Computed values

With r2SCAN+rVV10, we obtain for Bi$_3$ScS$_6$ [R$\bar{3}$, rhombohedral] a volume of 26.0 Å³/atom. With HSE06 hybrid DFT, we obtain for Zn$_2$OS [I$\bar{4}$2d, tetragonal] a volume of 15.4 Å³/atom. With r2SCAN meta-GGA, we obtain for Cu2ZnSnTe2Se2 [C2] a volume of 25.8 Å³/atom. Calculations on LiSrAs [Pnma, orthorhombic] with r2SCAN meta-GGA yield a volume of 23.2 Å³/atom. As measured, it has a volume of 23.13 Å³/atom (295 K, diffraction). Calculations on Ag3Al5 [Cm] with r2SCAN meta-GGA yield a volume of 16.3 Å³/atom. Calculations on FeSb$_3$O$_7$ [C222$_1$, orthorhombic] with r2SCAN meta-GGA yield a volume of 12.7 Å³/atom. Calculations on CuInCr4S8 [F-43m] with r2SCAN meta-GGA yield a volume of 18.2 Å³/atom. Calculations on Y$_2$Ni$_5$Cu$_5$ [Pmmm, orthorhombic] with r2SCAN meta-GGA yield a volume of 13.8 Å³/atom. With r2SCAN+rVV10, we obtain for chalcopyrite cadmium germanium phosphide a volume of 22.2 Å³/atom. Measurements on CdGeP2 (I-42d) find a volume of 22.15 Å³/atom (diffraction). With r2SCAN+rVV10, we obtain for Hg4SeS3 [P-43m] a volume of 26.4 Å³/atom. With r2SCAN meta-GGA, we obtain for TiW$_2$Re [F$\bar{4}$3m, cubic] a volume of 15.4 Å³/atom. With r2SCAN meta-GGA, we obtain for Rb$_3$Se$_2$S [P$\bar{6}$2m, hexagonal] a volume of 37.8 Å³/atom. Calculations on perovskite holmium scandate with r2SCAN meta-GGA yield a volume of 12.1 Å³/atom. In experiments on it, the volume is 12.26 Å³/atom (diffraction). With r2SCAN meta-GGA, we obtain for AlGeAs [R3m, rhombohedral] a volume of 23.0 Å³/atom. Calculations on Ca$_2$Cu$_6$As$_5$ [I4/mmm, tetragonal] with r2SCAN meta-GGA yield a volume of 17.0 Å³/atom. Calculations on lithium hydroxide [P4/nmm, tetragonal] with HSE06+D3 yield a volume of 8.2 Å³/atom. In the lab, LiOH (P4/nmm) shows a volume of 9.08 Å³/atom (diffraction).